DFT results

## GaAl2PAs2 in P3m1
DFT (PBE) results
heat of formation: -0.47 eV/atom

## MnGa2Se4 in I-42m
DFT (PBE) results
remark: not the ground state
heat of formation: -0.55 eV/atom

## Al2B3GaN6 in P3m1
DFT (r2SCAN) results
heat of formation: -0.92 eV/atom

## high quartz (O2Si)
PBEsol+D3(BJ) results
heat of formation: -2.72 eV/atom
experiment: O2Si (phase not stated): formation enthalpy -911 kJ/mol

## AsSiSr in R3
DFT (r2SCAN) results
remark: doubtful: it includes the strain energy of another functional's geometry
heat of formation: -0.53 eV/atom

## L12 Fe3Ni
DFT (PBE) results
remark: doubtful: it includes the strain energy of another functional's geometry
heat of formation: 0.09 eV/atom

## WP in I41md
PET-OMat-S (machine-learned potential) results
heat of formation: -0.37 eV/atom

## Mo6Se8Tl in R-3
DFT (PBE) results
remark: doubtful: it includes the strain energy of another functional's geometry
heat of formation: -0.52 eV/atom

## Ag3Au8Cu in C222
MACE-MPA-0 (machine-learned potential) results
heat of formation: 0.12 eV/atom

## GeO4Ti in P63mc
DFT (r2SCAN) results
heat of formation: -2.46 eV/atom

## BiO3Ti in R-3c
DFT (PBEsol) results
heat of formation: -2.11 eV/atom

## O8SnTi2Zr in Imm2
DFT (PBE) results
heat of formation: -2.75 eV/atom

## Pt2S3Se3Sn in P3m1
DFT (r2SCAN) results
remark: doubtful: it includes the strain energy of another functional's geometry
heat of formation: -0.41 eV/atom

## FeGaNiO4 in Imma
PBE+U results
heat of formation: -1.78 eV/atom

## CSi in P63/mmc
DFT (PBE) results
remark: doubtful: it includes the strain energy of another functional's geometry
heat of formation: 0.52 eV/atom
experiment: CSi (cubic, beta, F-43m): formation enthalpy -65.3 kJ/mol (298.15 K)

## thiospinel Cr4CuFeS8
DFT (PBE) results
heat of formation: -0.65 eV/atom

## HNaNb2O6 in R3
DFT (PBEsol) results
heat of formation: -2.22 eV/atom

## wolframite-type NiO4W, ferromagnetic configuration
DFT (PBE) results
heat of formation: -1.64 eV/atom
experiment: NiO4W (P2/c): formation enthalpy -270.9 kcal/mol (298 K)

## AuMn2Zn in P4/mmm
MACE-MPA-0 (machine-learned potential) results
heat of formation: 0.01 eV/atom

## cubic GeTe in Fm-3m
DFT (r2SCAN) results
heat of formation: 0.00 eV/atom
experiment: GeTe (R3m): formation enthalpy -0.257 eV per atom (at 298 K)

## ordered Hf0.5Zr0.5Si2 in F222
optB86b-vdW results
heat of formation: -0.55 eV/atom

## FeMnNiPd in P4mm
PET-OMat-S (machine-learned potential) results
heat of formation: -0.06 eV/atom

## alpha-Bi2Pd in C2/m, started as P-1
DFT (LDA) results
remark: doubtful: it includes the strain energy of another functional's geometry
heat of formation: -0.25 eV/atom

## Ca3AsSb in Pmm2
DFT (PBE) results
heat of formation: -0.92 eV/atom